MgSn3O4 [P4mm] | LAK | directionally averaged hole effective mass (harmonic mean): 0.863 m0
fcc Ti | GFN1-xTB (tight binding) | isotropic shear modulus μ (Hill approximation): 63.17 GPa | modulus of elasticity (Hill average): 166.9 GPa | C11: 226.3 GPa | C12: 119.5 GPa | C44: 70.66 GPa [measured: Ti (P63/mmc): shear modulus = 45 GPa (298 K, annealed), Young's modulus = 116 GPa (ultrasonic pulse-echo)]
CsSn2AsBr2 [P-6m2] | GGA-PBE | C44: 14.81 GPa | Hill-averaged Poisson ratio: 0.315 | longitudinal wave velocity of the polycrystalline aggregate: 2.902 km s⁻¹ | polycrystalline transverse sound velocity: 1.508 km s⁻¹ | Debye temperature from elastic constants: 154.2 K
HfTi3O8 [Cm], +2% biaxial strain in the (100) plane, other dimensions held | GGA-PBEsol | directionally averaged hole effective mass (harmonic mean): 1.409 m0 | strain-induced change in total energy: 11.57 meV atom⁻¹ | mean biaxial stress (tension positive): 7.192 GPa
Sb2Te3 [Immm] | r2SCAN+D3(BJ) | formation enthalpy: 0.0 eV atom⁻¹ [measured: Sb2Te3 (rhombohedral, R-3m): formation enthalpy = -56.5 kJ/mol (298 K)]
MnNbAs2 [P-3m1] | GGA-PBE | ρ_calc: 7.299 g/cm³ | mean nearest-neighbor separation: 2.533 angstrom | lattice constant a: 3.573 angstrom | unit cell dimension c: 6.124 angstrom | average nearest-neighbor distance at the 6-coordinate As site: 2.571 angstrom
Pb3S2Se [I4/mmm] | SevenNet-0 (machine-learned potential) (remark: without LO-TO splitting) | highest optical phonon frequency at Γ: 166 cm-1
hcp Y, -1.5% uniaxial strain along [11-20] | PET-OMat-S (machine-learned potential) (remark: without LO-TO splitting) | highest optical phonon frequency at Γ: 138 cm-1
K2CdSe2O6 [R-3m], +1% biaxial strain in the (0001) plane | PET-OMat-S (machine-learned potential) | strain-induced change in total energy: 1.218 meV atom⁻¹ | mean biaxial stress (tension positive): 1.129 GPa
MgLa2SiO6 [P4/mmm] | SevenNet-l3i5 (machine-learned potential) | formation enthalpy: -3.0 eV atom⁻¹
TaWTe4, sheet, -2% biaxial strain in its plane | revPBE | electronic density of states near the Fermi level (within about 0.2 eV): 0.662 states/eV per atom
Mg2ZnGe [Cmcm] | SevenNet-0 (machine-learned potential) (remark: doubtful: it relaxed to a cell whose proportions differ from the given one's by over 8%; without LO-TO splitting) | highest optical phonon frequency at Γ: 231 cm-1
Cd5S4Se [Cm] | GGA-PBEsol | directionally averaged hole effective mass (harmonic mean): 0.249 m0
HgZn5Te6 [Cm], -2% biaxial strain in the (100) plane | r²SCAN | longest Te–neighbour distance in the first coordination sphere: 2.796 angstrom | perpendicular strain ε_⊥ along the (100) normal: 1.231 %
Hf3ZrO8 [Cmmm], at 5 GPa | PBE0@PBE | calculated smallest direct gap: 6.185 eV
Mn2CoNiGe2 [P-6m2] | GGA-PBEsol | lattice constant a: 4.026 angstrom | unit cell dimension c: 5.094 angstrom | ρ_calc: 8.657 g/cm³ | mean nearest-neighbor separation: 2.393 angstrom | shortest bond length from Mn to its first coordination sphere: 2.532 angstrom | longest Mn–neighbour distance in the first coordination sphere: 2.654 angstrom